Computed values

| Crystal | Space group | expt. | Method | Mean atomic volume [Å³/atom] |
|---|---|---|---|---|
| hexagonal BiCuSr | P-6m2 | - | r2SCAN+rVV10 | 27.6 |
| tetragonal FeTi2Zr | P4/mmm | - | r2SCAN | 16.8 |
| monoclinic MgSbS2Cl | C2/m | - | r2SCAN+rVV10 | 22.3 |
| trigonal Al6Cu3Rh | P3m1 | - | r2SCAN | 14.8 |
| RaCuAmS3 | Cmcm | - | r2SCAN | 24.8 |
| hexagonal Sn6Ag3Sr2 | P-62m | - | r2SCAN | 27.3 |
| KCN5O3 | P2/c | - | r2SCAN | 13.2 |
| tetragonal Zn2Ni9La | P4/mbm | - | r2SCAN | 12.8 |
| triclinic Pd16SbP5 | P-1 | - | r2SCAN | 14.8 |
| monoclinic Np2CeCs2Se6 | C2/m | - | r2SCAN+rVV10 | 36.1 |
| monoclinic AgPd8V2 | C2/m | - | r2SCAN | 14.9 |
| trigonal SnYTlBr6 | P-31c | - | r2SCAN+rVV10 | 36.4 |
| NaLi2RhCl6 | R3 | - | r2SCAN | 20.4 |
| rhombohedral AmBi6O12 | R-3 | - | r2SCAN | 16.0 |
| TiVAu | P4/nmm | - | r2SCAN | 16.2 |
| triclinic Bi3O10P2 | P-1 | - | r2SCAN | 13.8 |
| triclinic C15H13Cl3LuN3O | P-1 | - | r2SCAN+rVV10 | 11.0 |
| LaGdIn6 | P4/mmm | - | r2SCAN | 26.0 |
| Ag3GeBr2F6 | C2/m | - | r2SCAN | 16.8 |
| tetragonal V2CdO4 | I41/a | V2CdO4 (Fd-3m): volume 11.74 Å³/atom (diffraction) | r2SCAN+U | 11.8 |
| tetragonal RuMoV | P4/nmm | - | r2SCAN | 14.2 |
| orthorhombic Sn3InLa4 | Pmm2 | - | r2SCAN | 32.5 |
| monoclinic C18H9Cl2F3N4O | P21 | - | r2SCAN+rVV10 | 11.3 |
| monoclinic C6H5NS4 | P21/c | volume 14.33 Å³/atom (295 K, diffraction) | r2SCAN+rVV10 | 13.2 |